* InNi2La2 in P4/mbm, (100) biaxial strain, ε = +3.6%: r²SCAN density of states N(E) averaged over approximately EF ± 0.2 eV 0.739 states/eV per atom, strain energy per atom 13.92 meV atom⁻¹, average in-plane stress (tensile positive) 2.800 GPa
* SnMnNa2Se4 in I-4: DD-PBE0 (remark: doubtful: the result may have an error that comes from the set-up or the analysis) threshold energy for strong absorption (10 per micrometer) 2.198 eV
* RuZrSr2O6 in I4/m: TM (remark: doubtful: it includes the strain energy of another functional's geometry) E_form -2.7 eV/atom
* PbRuNbLi in F-43m: GAM electron effective mass 0.51 m0
* AgPd2Mg in P4/mmm: RPA@r²SCAN E_form -0.5 eV/atom
* HgZn3MnZr in R3m: r²SCAN density of states N(E) averaged over approximately EF ± 0.2 eV 0.578 states/eV per atom, spin polarisation near the Fermi level -23.86 %, highest spin moment of any atom 3.810 μ_B
* SnFeAgSe4 in Imma: TM density of states N(E) averaged over approximately EF ± 0.4 eV 0.409 states/eV per atom, spin polarisation near the Fermi level -39.68 %, highest spin moment of any atom 0.976 μ_B
* C6H6N2OS2 in P2_1, at 1 GPa: r²SCAN+D3(BJ) (remark: doubtful: two programs disagree under rVV10) lattice parameter b 4.545 Å
* Ti4Cr3C2N5 in R3m: r²SCAN E_form -1.2 eV/atom
* GaTiCl6 in R-3: r²SCAN volume per atom 22 Å³/atom
* Zn7CdO8 in P3m1, (11-20) biaxial strain, ε = -1%: r²SCAN volume per atom 12 Å³/atom
* NbTaC2 in P-3m1, at 4 GPa: r²SCAN theoretical energy gap 0.0 eV
* tungsten diboride (WB2) in R-3m: r²SCAN+SOC volume per atom 10 Å³/atom [experiment: WB2 (P6/mmm): volume 8.03 Å³/atom (diffraction)]
* ZrMnCu2S4 in Fmm2: r²SCAN hole eff. mass (directional harmonic avg.) 1.566 m0, polycrystalline shear modulus in the Voigt-Reuss-Hill approximation 16.67 GPa, polycrystalline Young's modulus (Hill) 46.53 GPa, highest spin moment of any atom 4.261 μ_B, Poisson's ratio (Hill) 0.395, aggregate compressional wave velocity VP 4.843 km s⁻¹
* FeRhZr4 in I422: r²SCAN theoretical energy gap 0.0 eV
* Sc3Y3C2 in C2/m, ordering with C2/m symmetry, 50% of pairs unlike: HSE06 theoretical energy gap 0.0 eV
* HfBa2O4 in I4/mmm, at 15 GPa: r²SCAN transverse elastic wave velocity in the polycrystal 2.841 km s⁻¹, ΘD (elastic) 384.9 K
* SnCaS2 in P4/mmm: PBEsol polycrystalline shear modulus in the Voigt-Reuss-Hill approximation 33.15 GPa, polycrystalline Young's modulus (Hill) 84.39 GPa, relative total energy (P21/m phase taken as zero) -21.58 meV atom⁻¹, Poisson's ratio (Hill) 0.273, aggregate compressional wave velocity VP 5.149 km s⁻¹, transverse elastic wave velocity in the polycrystal 2.879 km s⁻¹
* NiHfSi2 in Pmn2_1: optB86b-vdW density of states N(E) averaged over approximately EF ± 0.2 eV 0.279 states/eV per atom
* Ga3AlP2As2 in Fmm2, +0.5% biaxial strain in the (100) plane: GFN1-xTB (tight binding) volume per atom 23 Å³/atom
* IrFe3 in P4/mmm, (001) biaxial strain, ε = +3.6%: TM magnetic moment 2.3 μB/atom
* Ti6Co5 in Immm: HSEsol volume per atom 13 Å³/atom
* Al3Cu2PtSc3 in P-62m: PBEsol E_form -0.7 eV/atom
* OsU2C2 in I4/mmm, (001) biaxial strain, ε = +3.6%: PET-OMat-S (machine-learned potential) volume per atom 16 Å³/atom
* SnGeSi4N8 in I-4: BEEF-vdW theoretical energy gap 2.5 eV
* WInN3 in Pmc2_1, (001) biaxial strain, ε = +1%: r²SCANh threshold energy for strong absorption (10 per micrometer) 2.503 eV, reflectivity R(λ = 589 nm) 35.59 %, real refractive index (589 nm) 3.950, k at 589 nm 0.171, real refractive index (193 nm) 2.133, k at 193 nm 1.718
* CrUBa2O6 in P4/mmm, ordering with P4/mmm symmetry, 67% of pairs unlike: HSE06 magnetic moment 0.4 μB/atom
* La4As2SbBi in P2/m, uniaxial strain ∥ [100]: -2.4%: PBEsol volume per atom 31 Å³/atom
* Zn6NPBi2 in Fm-3m: r²SCAN mass density 7.787 g/cc, mean nearest-neighbour (NN) spacing 2.327 Å, length of lattice vector a 9.002 Å, mean P-site bond distance (CN = 6) 2.436 Å
* Hg2CuTi-type CoMn2Ge, (001) biaxial strain, ε = -1.5%: PBEsol+SOC density of states N(E) averaged over approximately EF ± 0.2 eV 0.805 states/eV per atom, highest spin moment of any atom 2.608 μ_B, maximum absolute local orbital moment 0.024 μ_B
* CdMgSe2 in Amm2, with the lattice vectors of MgCdTe2: r²SCAN+D3(BJ) hole eff. mass (directional harmonic avg.) 1.657 m0
* 2H-niobium disulfide: HSE06+D3(BJ) E_form -1.3 eV/atom [experiment: NbS2 (phase not stated): formation enthalpy -356 kJ/mol (298.15 K)]